When TaTiRu2 (Pmma) is calculated with r2SCAN, the volume is 15.4 Å³ per atom.
We ran HSE06 on MgHg2Zn3S6 (Pmm2) (at 2 GPa) and found that its volume is 21.7 Å³ per atom.
We ran r2SCAN on MgTiF6 (P-31c) (-3% uniaxial strain along [0001]) and found that its volume is 11.9 Å³ per atom.
When Cd2Zn3S2Te3 (R3m) (-1% biaxial strain in the (0001) plane) is calculated with PET-OMat-S+D3(BJ) (machine-learned potential), the volume is 26.6 Å³ per atom.
When titanium dioxide(B) (uniaxial strain ∥ [100]: -1%) is calculated with CHGNet 0.3.0 (machine-learned potential), the volume is 12.2 Å³ per atom. In the lab, unstrained TiO2 (P42/mnm) shows a volume of 10.41 Å³/atom (diffraction).
When Ir5Ni2Si2Ge2 (P3m1) is calculated with r2SCAN, the volume is 14.0 Å³ per atom.
We ran PET-OMAD-S+D3(BJ) (machine-learned potential) on C8H6IN (P-1) and found that its volume is 11.1 Å³ per atom.
We ran r2SCAN on ZrRu3N4 (Cmmm) (at 12 GPa) and found that its volume is 9.9 Å³ per atom.
We ran M06-SX on Fr2PdH4 (I4/mmm) and found that its volume is 26.0 Å³ per atom.
When wurtzite MgSe (P63mc) (-0.75% uniaxial strain along [11-20]) is calculated with WC, the volume is 26.7 Å³ per atom.
When carbon dioxide phase III (uniaxial strain ∥ [100]: -2.4%) is calculated with r²SCAN+D3(BJ), the volume is 13.4 Å³ per atom. Measurements on unstrained CO2 (Pa-3) find a volume of 14.82 Å³/atom (150 K, diffraction).
When Pb2Mg2SSe3 (P4mm) is calculated with HSE06, the volume is 24.7 Å³ per atom.
When ZrNb2Pt (Ama2) (under 3 GPa) is calculated with r2SCAN, the volume is 17.9 Å³ per atom.
When Al2STe2 (Imm2) is calculated with PBEsol, the volume is 28.4 Å³ per atom.
When Li3AgAl4O8 (R-3m) is calculated with r²SCAN+D4, the volume is 10.0 Å³ per atom.
When Sr2Rh2GeSi (P4mm) is calculated with r2SCAN, the volume is 25.2 Å³ per atom.